DFT results

GaInLi2O4 in I-4, No. 82, pressure: 12 GPa; PET-OMat-S+D3(BJ) (machine-learned potential); cell volume per atom 10.6 A^3/atom
SrSe in P63/mmc; PET-OMAD-S+D3(BJ) (machine-learned potential); cell volume per atom 28.9 A^3/atom; vs observed: SrSe (Fm-3m): volume = 30.23 Å³/atom (diffraction)